Computed values

Rb2VIBr5 (space group Imm2) by r²SCAN+U+rVV10 → volume 32 Å³ per atom
NiIr2Cu (space group C2/m) by r2SCAN → volume 13 Å³ per atom
LaRh3Si2 (space group Imma) by r2SCAN → volume 16 Å³ per atom
Sr2Pd2Bi (space group C2/c) by r²SCAN+rVV10 → volume 26 Å³ per atom
YAuGa3 (space group I4mm) by r2SCAN → volume 19 Å³ per atom
C12H18O2S (space group P-1) by r²SCAN+rVV10 → volume 8 Å³ per atom
Mg4Zn2Ga5 (space group P2/m) by r2SCAN → volume 18 Å³ per atom
Li2YPuO6 (space group R-3) by r2SCAN → volume 12 Å³ per atom
LaMgAl (space group Imma) by r2SCAN → volume 25 Å³ per atom
Yb2Tl (space group Pnma) by r2SCAN → volume 29 Å³ per atom; vs measured: volume 31.13 Å³/atom (diffraction)
BaMg5Si2 (space group Immm) by r2SCAN → volume 24 Å³ per atom
Fe5Ni5Cu2 (space group C2/m) by r2SCAN → volume 11 Å³ per atom